At the DFT-r2SCAN level, hexagonal ZnGdGe (#194) (remark: metallic, and in good metals electrons carry most of the heat) shows a bulk over shear modulus of 1.37, a longitudinal sound speed of 4.54 km/s, a transverse sound speed of 2.76 km/s, a mean sound speed of 3.05 km/s, a Debye temperature of 331 K and a minimum lattice thermal conductivity of 0.74 W/(m K).
At the DFT-r2SCAN level, MgRhCu2 (I-4m2) shows a colour CIELAB (L*) of 79, a colour CIELAB (a*) of 2, a colour CIELAB (b*) of -1 and a colour CIELAB (C*) of 2.
According to r²SCAN+U, orthorhombic NiPO4 (#33) has a theoretical least direct gap of 1.66 eV.
At the DFT-r2SCAN level, rhombohedral PdNi2Sc4 (#166) shows a unscreened plasma energy of free electrons of 3.73 eV, a lowest plasmon of 12.19 eV, a plasmonic quality −ε1/ε2 at 633 nm of 0.14, a sunlight absorbed by an opaque piece of 45 %, a daylight through a 10 nm film of 38 % and a width of hyperbolic range of 0.00 eV.
At the DFT-r2SCAN level, tetragonal In6Ho11Si4 (#139) (remark: metallic, and in good metals electrons carry most of the heat) shows a bulk over shear modulus of 1.60, a longitudinal sound speed of 4.01 km/s, a transverse sound speed of 2.34 km/s, a mean sound speed of 2.60 km/s, a Debye temperature of 265 K and a minimum lattice thermal conductivity of 0.57 W/(m K).
According to DFT-r2SCAN, Ag6GaAl5 (C2/m) has an interband ε2 (0.5 eV) of 99, an interband ε2 (0.75 eV) of 55, an interband ε2 (1 eV) of 35, an interband ε2 (1.25 eV) of 24, an interband ε2 (1.5 eV) of 18 and an interband ε2 (2 eV) of 18.
According to DFT-r2SCAN, cubic GaCo4Y (#216) has a net moment of 1.06 μB/atom. As measured, GaCo4Y (alloy, P6/mmm) has a saturation moment per atom of 0.7167 μB (4 K, magnetisation to 9 T).
At the DFT-r2SCAN level, tetragonal BiNiSr2N (#123) shows an interband ε2 (0.5 eV) of 3.7, an interband ε2 (0.75 eV) of 3.8, an interband ε2 (1 eV) of 4.1, an interband ε2 (1.25 eV) of 4.2, an interband ε2 (1.5 eV) of 3.0 and an interband ε2 (2 eV) of 4.2.
According to DFT-r2SCAN, orthorhombic AgSr3 (#62) has a nearest neighbours (Sr–Ag) of 3.23 Å.
According to DFT-HSE06, rhombohedral W3Y2Ba6O18 (#166) has a theoretical band gap of 4.11 eV.
At the DFT-r2SCAN level, YScPdGa (Amm2) shows a unscreened plasma energy of free electrons of 3.23 eV, a least unscreened plasma energy over polarisations of 1.96 eV, a lowest plasmon of 12.78 eV, a plasmonic quality −ε1/ε2 at 633 nm of 0.13, a sunlight absorbed by an opaque piece of 43 % and a daylight through a 10 nm film of 31 %.
At the DFT-r2SCAN level, Mg2MnPd8 (C2/m) (remark: metallic, and in good metals electrons carry most of the heat) shows a bulk over shear modulus of 2.76, a longitudinal sound speed of 4.73 km/s, a transverse sound speed of 2.34 km/s, a mean sound speed of 2.63 km/s, a Debye temperature of 316 K and a minimum lattice thermal conductivity of 0.85 W/(m K).
At the DFT-r2SCAN level, La2AgAu3Zn4 (P-4m2) shows a reflectance (450 nm) of 52 %, a reflectance (550 nm) of 65 %, a reflectance (633 nm) of 65 % and a reflectance (650 nm) of 66 %.
According to r²SCAN+rVV10 shifted to the HSE06 gap, RaHBr (P4/nmm) has a refractive index at 589 nm (across c) of 1.95 and a refractive index at 589 nm (along c) of 1.94.
At the r²SCAN shifted to the HSE06 gap + SOC level, monoclinic PbMgRbCs (#11) shows a refractive index at 589 nm (at 52° from a) of 2.89, a refractive index at 589 nm (along b) of 2.90 and a refractive index at 589 nm (at 37° from c) of 2.37.
At the DFT-r2SCAN level, orthorhombic WNbB3 (#63) shows a bulk modulus of 323 GPa.